crystal & symmetry & system & method & remark & result & expt. \\
\hline
trigonal Nb2V2CN3 & No. 156 & neutral C monovacancy (v_C), 32-atom supercell & r2SCAN & - & mean outward NN displacement Δr around the defect 0.031 Å; largest atomic shift in the host crystal 0.108 Å & - \\
orthorhombic Sn3GeO8 & No. 47 & neutral O monovacancy (VO) (site 1 of 4), 24-atom cell, chemical potentials of the pure elements & r2SCAN & - & E_form 4.62 eV & - \\
monoclinic Y2Ag2Te3S & No. 8 & - & r2SCAN & - & calculated energy gap 0.84 eV & - \\
cubic Laves phase NbCo2 & - & substitutional Sn impurity at the Co site (SnCo), 1/16 substitution & HSE06 & - & mean density of states in a window of roughly ±0.4 eV centred on EF 0.759 states/eV per atom & - \\
Mg2Ga2AlVS6Se2 & Cm & - & rSCAN & - & E_onset (α = 10 μm⁻¹) 2.976 eV; reflectance at 589 nm 17.77 %; 589 nm refractive index 2.454; k at 589 nm 0.083; 193 nm refractive index 2.440; k at 193 nm 1.421 & - \\
hexagonal Sc2RuAl3 & No. 194 & (10-10) face, 4.6 Å slab & r2SCAN & - & mean density of states in a window of roughly ±0.2 eV centred on EF 0.702 states/eV per atom & - \\
trigonal CoAg2Cu3 & No. 164 & (10-10) face, 9.2 Å slab & HSE12s & doubtful: the cells may be in different spin or electronic states, so their differences needn't come from the stated change & E_vac − EF 4.08 eV & - \\
MgCe2Cu2 & P4/mbm & (100) surface, 3.9 Å film & PBEsol & - & near-EF spin polarization 71.62 %; maximum atom-resolved spin moment 0.953 μB & - \\
rhombohedral Au2Cu3InSn6 & No. 148 & neutral Au-on-Cu antisite (AuCu) (next to 1 Au, 1 In and 6 Sn), 24-atom supercell & PBEsol & - & mean density of states in a window of roughly ±0.4 eV centred on EF 0.375 states/eV per atom & - \\
rhombohedral RhAgF6 & No. 148 & substitutional Pb impurity at the Ag site (PbAg), 1/4 substitution & HSE06 & - & mean density of states in a window of roughly ±0.4 eV centred on EF 0.098 states/eV per atom; near-EF spin polarization -96.50 %; M_tot per cell 7 μB; maximum atom-resolved spin moment 0.745 μB & - \\
CsScMnBr6 & P312 & (11-20) surface, 13.6 Å film & optB88-vdW & - & E_vac − E_VBM 5.97 eV & - \\
orthorhombic distrontium stannate (Sr2SnO4) & No. 64 & substitutional W impurity at the Sr site (WSr), 1/8 substitution & rMS-RPBEl & doubtful: it includes the strain energy of another functional's geometry & substitution energy 5.97 eV & - \\
cubic CaMnF6 & No. 225 & - & MS-B86bl & - & total magnetic moment per atom 0.38 Bohr magnetons per atom & - \\
tetragonal V3Rh2Pt & No. 123 & (110) face, 7.6 Å slab & HSE06 & - & mean density of states in a window of roughly ±0.2 eV centred on EF 0.731 states/eV per atom & - \\
monoclinic Sc2MnFeCGe2 & No. 8 & (010) face, 3.7 Å slab & HSE06 & doubtful: it includes the strain energy of another functional's geometry & γ_surf 1.62 J/m2 & - \\
monoclinic TlIn5S6 & No. 11 & substitutional Zn impurity at the In site (ZnIn) (site 4 of 5), 1/20 substitution & r2SCAN & - & lattice parameter a 8.816 Å; lattice parameter b 3.937 Å; unit cell dimension c 17.60 Å; average nearest-neighbor distance at the 4-coordinate dopant site 2.446 Å; change in average atomic volume -1.385 % & - \\
ReWCr10 & P-1 & - & r2SCAN & - & crystal density 10.20 g/cc; mean nearest-neighbour distance 2.466 Å; lattice parameter a 4.785 Å; lattice parameter b 5.787 Å; unit cell dimension c 6.306 Å; W–neighbour distance averaged over the 14 closest atoms 2.691 Å & - \\
tetragonal LaZrSi & No. 129 & substitutional Ta impurity at the Zr site (TaZr), 1/8 substitution & HSE06 & doubtful: it includes the strain energy of another functional's geometry & substitution energy 0.37 eV & - \\
cubic strontium aluminum niobate (Sr2AlNbO6) & No. 225 & substitutional Na impurity at the Sr site (NaSr), with 7.14% sodium & r2SCAN & - & lattice parameter a 7.781 Å; average nearest-neighbor distance at the 12-coordinate dopant site 2.781 Å; change in average atomic volume -0.249 % & - \\
orthorhombic CsAlSe2 & No. 40 & (110) face, 8.3 Å slab & PBEsol & - & electron affinity χ 2.76 eV & - \\
monoclinic Mo2Ru3Si3Ge2 & No. 10 & neutral Ge monovacancy (VGe), 30-atom cell, chemical potentials of the pure elements & r2SCAN & - & E_form 0.66 eV & - \\
monoclinic hafnium trisulphide (HfS3) & No. 11 & substitutional Ge impurity at the S site (GeS) (site 3 of 3), 1/24 substitution & r²SCAN+D3(BJ) & - & M_tot per cell 2 μB; maximum atom-resolved spin moment 0.577 μB & - \\
hexagonal W2MoCrN4 & No. 187 & - & AM05 & - & mean density of states in a window of roughly ±0.4 eV centred on EF 0.533 states/eV per atom & - \\
cubic MoCoGa & No. 216 & substitutional Re impurity at the Mo site (ReMo), 1/8 substitution & r²SCAN+rVV10 & doubtful & substitution energy 0.85 eV & - \\
tetragonal MgZr & No. 129 & (001) face, 9.5 Å slab & r2SCAN & - & E_vac − EF 3.38 eV & - \\
monoclinic Sn8Ge3Si5 & No. 6 & substitutional Pb impurity at the Sn site (PbSn) (site 7 of 8), 1/16 substitution & HSE06 & - & mean density of states in a window of roughly ±0.4 eV centred on EF 0.069 states/eV per atom & - \\
tetragonal LiAg2PSe4 & No. 121 & - & M06-SX & doubtful: it includes the strain energy of another functional's geometry & alloy formation enthalpy from the I-42m parent compounds Li3PSe4 and Ag3PSe4 7.521 meV atom⁻¹ & - \\
trigonal AgMnSe2 & No. 164 & (11-20) face, 7.5 Å slab & PBEsol & - & γ_surf 0.46 J/m2 & - \\
orthorhombic dibarium silicate & - & substitutional Ge impurity at the Si site (GeSi), 1/4 substitution & SevenNet-l3i5 (machine-learned potential) & - & substitution energy 3.61 eV & - \\
monoclinic Cu2Bi5O12 & No. 12 & neutral Bi monovacancy (VBi) (site 2 of 3), 38-atom supercell & LDA & - & mean density of states in a window of roughly ±0.4 eV centred on EF 0.503 states/eV per atom; M_tot per cell 0.000 μB; maximum atom-resolved spin moment 0.000 μB & - \\
CuGa2AsSe2 & Cmc21 & (010) surface, 3.4 Å film & HSE06 & - & γ_surf 0.24 J/m2 & - \\
hexagonal molybdenum(IV) telluride (MoTe2) & No. 187 & two-dimensional (2D) nanosheet, N = 2 layers & HSE06 & - & electron affinity χ 3.70 eV & MoTe2 (P63/mmc): electron affinity 4.14 eV (film, 5.6 nm, UPS valence edge combined with the Tauc gap) \\